Simulation summary

hybrid DFT (HSE06) run on BCuHg₂S₄ (space group I4̄, No. 82) finished: κ_ph at 300 K along the most thermally conductive direction, from the BTE at the HSE06 level = 1.19 W m⁻¹ K⁻¹
hybrid DFT (HSE06) run on wurtzite magnesium oxide (space group P6₃mc, No. 186) finished: κ_ph at 300 K along the most thermally conductive direction, from the BTE at the HSE06 level = 123.38 W m⁻¹ K⁻¹, HSE06 isotope effect P = κ_pure/κ_nat − 1 on the lattice thermal conductivity at 300 K = 11.0 %
hybrid DFT (HSE06) run on Ag₂MgS₃SeSi (space group Cm, No. 8), temperature: 300 finished: κ_ph at 300 K along the most thermally conductive direction, from the BTE at the HSE06 level = 1.55 W m⁻¹ K⁻¹, mean phonon thermal conductivity κ_ph at 300 K for isotopically pure material (Boltzmann transport, HSE06) = 1.29 W m⁻¹ K⁻¹, fractional four-phonon scattering rate Γ_4/Γ_tot of heat-carrying phonons at 300 K from the HSE06 Boltzmann transport equation (BTE) = 21.0 %, phonon mean free path at 50% cumulative lattice thermal conductivity at 300 K (BTE, HSE06) = 21.4 nm, κ_L along a at 300 K (HSE06, BTE) = 1.21 W m⁻¹ K⁻¹, BTE-calculated LTC along the b axis at 300 K using HSE06 = 1.55 W m⁻¹ K⁻¹
hybrid DFT (HSE06) run on Ba₂InTe₅Y (space group Cmc2₁, No. 36) finished: κ_ph at 300 K along the most thermally conductive direction, from the BTE at the HSE06 level = 1.70 W m⁻¹ K⁻¹
hybrid DFT (HSE06) run on iron disilicide (FeSi₂) (space group Cmce, No. 64) finished: κ_ph at 300 K along the most thermally conductive direction, from the BTE at the HSE06 level = 29.84 W m⁻¹ K⁻¹
hybrid DFT (HSE06) run on Mg₃S₂Se (space group Cc, No. 9) finished: κ_ph at 300 K along the most thermally conductive direction, from the BTE at the HSE06 level = 14.26 W m⁻¹ K⁻¹
hybrid DFT (HSE06) run on N₂O₃Ti₃ (space group Cmcm, No. 63) finished: κ_ph at 300 K along the most thermally conductive direction, from the BTE at the HSE06 level = 11.08 W m⁻¹ K⁻¹
hybrid DFT (HSE06) run on AgGa3As2Se2 (space group P-4m2), temperature: 300 finished: κ_ph at 300 K along the most thermally conductive direction, from the BTE at the HSE06 level = 3.99 W m⁻¹ K⁻¹, mean phonon thermal conductivity κ_ph at 300 K for isotopically pure material (Boltzmann transport, HSE06) = 3.22 W m⁻¹ K⁻¹, fractional four-phonon scattering rate Γ_4/Γ_tot of heat-carrying phonons at 300 K from the HSE06 Boltzmann transport equation (BTE) = 18.9 %, phonon mean free path at 50% cumulative lattice thermal conductivity at 300 K (BTE, HSE06) = 21.8 nm, κ_L along a at 300 K (HSE06, BTE) = 3.99 W m⁻¹ K⁻¹, BTE-calculated LTC along the b axis at 300 K using HSE06 = 3.99 W m⁻¹ K⁻¹
hybrid DFT (HSE06) run on MgScAlO4 (space group R3m), temperature: 300 finished: κ_ph at 300 K along the most thermally conductive direction, from the BTE at the HSE06 level = 26.90 W m⁻¹ K⁻¹, mean phonon thermal conductivity κ_ph at 300 K for isotopically pure material (Boltzmann transport, HSE06) = 24.56 W m⁻¹ K⁻¹, fractional four-phonon scattering rate Γ_4/Γ_tot of heat-carrying phonons at 300 K from the HSE06 Boltzmann transport equation (BTE) = 5.5 %, phonon mean free path at 50% cumulative lattice thermal conductivity at 300 K (BTE, HSE06) = 70.0 nm, κ_L along a at 300 K (HSE06, BTE) = 26.90 W m⁻¹ K⁻¹, BTE-calculated LTC along the b axis at 300 K using HSE06 = 26.90 W m⁻¹ K⁻¹; vs measured: MgScAlO4 (R-3m): thermal conductivity 6.2 W/(m K) (295 K, dc heated bar)
hybrid DFT (HSE06) run on BaGa₂Se₆Si (space group P1, No. 1) finished: κ_ph at 300 K along the most thermally conductive direction, from the BTE at the HSE06 level = 0.63 W m⁻¹ K⁻¹
hybrid DFT (HSE06) run on CuInSnSe4 (space group I-4) finished: κ_ph at 300 K along the most thermally conductive direction, from the BTE at the HSE06 level = 5.87 W m⁻¹ K⁻¹
hybrid DFT (HSE06) run on rhombohedral aluminum carbide, temperature: 300 finished: κ_ph at 300 K along the most thermally conductive direction, from the BTE at the HSE06 level = 29.62 W m⁻¹ K⁻¹, mean phonon thermal conductivity κ_ph at 300 K for isotopically pure material (Boltzmann transport, HSE06) = 29.41 W m⁻¹ K⁻¹, fractional four-phonon scattering rate Γ_4/Γ_tot of heat-carrying phonons at 300 K from the HSE06 Boltzmann transport equation (BTE) = 4.0 %, phonon mean free path at 50% cumulative lattice thermal conductivity at 300 K (BTE, HSE06) = 56.1 nm, κ_L along a at 300 K (HSE06, BTE) = 29.62 W m⁻¹ K⁻¹, BTE-calculated LTC along the b axis at 300 K using HSE06 = 29.62 W m⁻¹ K⁻¹
hybrid DFT (HSE06) run on Zn4Ta2O9 (space group P-3c1), temperature: 300 finished: κ_ph at 300 K along the most thermally conductive direction, from the BTE at the HSE06 level = 2.95 W m⁻¹ K⁻¹, mean phonon thermal conductivity κ_ph at 300 K for isotopically pure material (Boltzmann transport, HSE06) = 2.81 W m⁻¹ K⁻¹, fractional four-phonon scattering rate Γ_4/Γ_tot of heat-carrying phonons at 300 K from the HSE06 Boltzmann transport equation (BTE) = 16.1 %, phonon mean free path at 50% cumulative lattice thermal conductivity at 300 K (BTE, HSE06) = 19.8 nm, κ_L along a at 300 K (HSE06, BTE) = 2.68 W m⁻¹ K⁻¹, BTE-calculated LTC along the b axis at 300 K using HSE06 = 2.68 W m⁻¹ K⁻¹
hybrid DFT (HSE06) run on Gd₂O₅Ti (space group Pnma, No. 62), temperature: 300 (remark: without scattering by spins) finished: κ_ph at 300 K along the most thermally conductive direction, from the BTE at the HSE06 level = 8.58 W m⁻¹ K⁻¹, mean phonon thermal conductivity κ_ph at 300 K for isotopically pure material (Boltzmann transport, HSE06) = 6.25 W m⁻¹ K⁻¹, κ_L along a at 300 K (HSE06, BTE) = 4.86 W m⁻¹ K⁻¹, BTE-calculated LTC along the b axis at 300 K using HSE06 = 8.58 W m⁻¹ K⁻¹, c-axis lattice thermal conductivity at 300 K from the Boltzmann transport equation with HSE06 = 5.20 W m⁻¹ K⁻¹
hybrid DFT (HSE06) run on La₂SnTe (space group R3̄m, No. 166), temperature: 300 (remark: without scattering by electrons; metallic, and in good metals electrons carry most of the heat; the lattice part leaves out scattering by electrons, so may be too high) finished: κ_ph at 300 K along the most thermally conductive direction, from the BTE at the HSE06 level = 13.55 W m⁻¹ K⁻¹, mean phonon thermal conductivity κ_ph at 300 K for isotopically pure material (Boltzmann transport, HSE06) = 13.90 W m⁻¹ K⁻¹, κ_L along a at 300 K (HSE06, BTE) = 13.55 W m⁻¹ K⁻¹, BTE-calculated LTC along the b axis at 300 K using HSE06 = 13.55 W m⁻¹ K⁻¹, c-axis lattice thermal conductivity at 300 K from the Boltzmann transport equation with HSE06 = 12.84 W m⁻¹ K⁻¹
hybrid DFT (HSE06) run on corundum-type Mg₄Nb₂O₉ finished: κ_ph at 300 K along the most thermally conductive direction, from the BTE at the HSE06 level = 7.47 W m⁻¹ K⁻¹
hybrid DFT (HSE06) run on Cd₂MnTe₃ (space group Imm2, No. 44), temperature: 300 (remark: without scattering by spins) finished: κ_ph at 300 K along the most thermally conductive direction, from the BTE at the HSE06 level = 6.19 W m⁻¹ K⁻¹, mean phonon thermal conductivity κ_ph at 300 K for isotopically pure material (Boltzmann transport, HSE06) = 5.99 W m⁻¹ K⁻¹, κ_L along a at 300 K (HSE06, BTE) = 5.52 W m⁻¹ K⁻¹, BTE-calculated LTC along the b axis at 300 K using HSE06 = 6.19 W m⁻¹ K⁻¹, c-axis lattice thermal conductivity at 300 K from the Boltzmann transport equation with HSE06 = 6.03 W m⁻¹ K⁻¹
HSE06+D3 run on Sb₂Se₂Te (space group R3m, No. 160), temperature: 300 finished: κ_ph at 300 K along the most thermally conductive direction, from the BTE at the HSE06 level = 1.72 W m⁻¹ K⁻¹, mean phonon thermal conductivity κ_ph at 300 K for isotopically pure material (Boltzmann transport, HSE06) = 1.44 W m⁻¹ K⁻¹, fractional four-phonon scattering rate Γ_4/Γ_tot of heat-carrying phonons at 300 K from the HSE06 Boltzmann transport equation (BTE) = 8.1 %, phonon mean free path at 50% cumulative lattice thermal conductivity at 300 K (BTE, HSE06) = 13.6 nm, κ_L along a at 300 K (HSE06, BTE) = 1.72 W m⁻¹ K⁻¹, BTE-calculated LTC along the b axis at 300 K using HSE06 = 1.72 W m⁻¹ K⁻¹
hybrid DFT (HSE06) run on AsCuGa₂Se₂ (space group I4̄m2, No. 119), temperature: 300 finished: κ_ph at 300 K along the most thermally conductive direction, from the BTE at the HSE06 level = 9.79 W m⁻¹ K⁻¹, mean phonon thermal conductivity κ_ph at 300 K for isotopically pure material (Boltzmann transport, HSE06) = 8.71 W m⁻¹ K⁻¹, fractional four-phonon scattering rate Γ_4/Γ_tot of heat-carrying phonons at 300 K from the HSE06 Boltzmann transport equation (BTE) = 13.2 %, phonon mean free path at 50% cumulative lattice thermal conductivity at 300 K (BTE, HSE06) = 122.7 nm, κ_L along a at 300 K (HSE06, BTE) = 9.79 W m⁻¹ K⁻¹, BTE-calculated LTC along the b axis at 300 K using HSE06 = 9.79 W m⁻¹ K⁻¹
hybrid DFT (HSE06) run on Al₂ErO₆Y (space group Pmc2₁, No. 26) finished: κ_ph at 300 K along the most thermally conductive direction, from the BTE at the HSE06 level = 9.37 W m⁻¹ K⁻¹, HSE06 isotope effect P = κ_pure/κ_nat − 1 on the lattice thermal conductivity at 300 K = 0.68 %
hybrid DFT (HSE06) run on Zn2GaO2N (space group Cmc21) finished: κ_ph at 300 K along the most thermally conductive direction, from the BTE at the HSE06 level = 40.80 W m⁻¹ K⁻¹
hybrid DFT (HSE06) run on CuAu-ordered AlAs₂Ga finished: κ_ph at 300 K along the most thermally conductive direction, from the BTE at the HSE06 level = 44.85 W m⁻¹ K⁻¹
hybrid DFT (HSE06) run on O₄ScY (space group Cm, No. 8) finished: κ_ph at 300 K along the most thermally conductive direction, from the BTE at the HSE06 level = 12.78 W m⁻¹ K⁻¹
hybrid DFT (HSE06) run on Zn2SnGeP4 (space group I-4) finished: κ_ph at 300 K along the most thermally conductive direction, from the BTE at the HSE06 level = 33.11 W m⁻¹ K⁻¹